First-principles data

[optB88-vdW] GaAl2N3 (gallium aluminum nitride) in Imm2, No. 44: computed VBM–CBM gap = 3.5 eV; vs observed: GaAl2N3 (alloy, P63mc): band gap 4.87 eV (film, optical transmittance and reflectance)
[MS2] F6SbTl in R-3, No. 148: formation energy = -2.2 eV atom⁻¹
[HSE06] SrRh2SiGe in I4mm: B0 = 93 GPa
[LDA] GeS3Sr in Pm-3m, No. 221: Poisson's ratio (Voigt–Reuss–Hill average) = 0.299, longitudinal wave velocity of the polycrystalline aggregate = 5.431 km s⁻¹, polycrystalline shear wave velocity = 2.906 km s⁻¹, θD from the mean sound velocity = 350.9 K
[rMS-RPBEl] AlGa4NP4 in R3m, -1.5% biaxial strain in the (0001) plane: atomic volume = 18 Å³ per atom
[rev-vdW-DF2] VSnTiS6 in Cm: atomic volume = 20 Å³ per atom
[PBEsol] intermetallic ScTaPd6 in P4/mmm, No. 123: computed VBM–CBM gap = 0.0 eV
[PBEsol] WV2O6 (tungsten vanadium oxide) in C2, No. 5, FM ordering: lattice parameter a = 9.814 angstrom, b = 5.681 angstrom, length of lattice vector c = 6.445 angstrom, D_calc = 3.528 g/cm³, avg. NN distance rNN = 1.788 angstrom, interaxial angle β in the conventional cell = 90.18 deg; vs observed: WV2O6 (P42/mnm): density 6560 kg/m³
[PBEsol] Sc3CoIn3Ge2 (scandium cobalt indium germanide) in P-62m, No. 189: formation energy = -0.5 eV atom⁻¹
[r2SCAN] Sc2InAgSe4 in P2/m: ⟨dNN⟩ (Ag site, 6-fold coordination) = 3.027 angstrom
[HSE06] CGe3Si2Sn2 in Cmm2, No. 35 (remark: doubtful: it includes the strain energy of another functional's geometry): formation energy = 0.4 eV atom⁻¹
[PET-OMat-S (machine-learned potential)] BaPt2BiSb in P21/m: Hill shear modulus = 23.32 GPa, VRH-averaged elastic modulus E = 63.62 GPa, Poisson's ratio (Voigt–Reuss–Hill average) = 0.364, longitudinal wave velocity of the polycrystalline aggregate = 3.146 km s⁻¹, polycrystalline shear wave velocity = 1.455 km s⁻¹, θD from the mean sound velocity = 165.0 K
[PET-OMat-S+D3(BJ) (machine-learned potential)] cinnabar-type HgO, (10-10)-plane biaxial strain: +1.5%: atomic volume = 17 Å³ per atom; vs observed: unstrained HgO (Imm2): volume 16.13 Å³/atom (diffraction)
[vdW-DF-cx] Nb2N (niobium nitride) in I4_1/amd, No. 141 (remark: doubtful: it includes the strain energy of another functional's geometry): formation energy = -1.1 eV atom⁻¹; vs observed: Nb2N (phase not stated): formation enthalpy -248.6 kJ/mol (298 K)
[AM05] Pt5AgP in P4/mmm: formation energy = -0.2 eV atom⁻¹
[LDA] CaPt2GaPb in P4/nmm, -2.4% biaxial strain in the (001) plane: density of states within about 0.2 eV of the Fermi energy = 0.469 states/eV per atom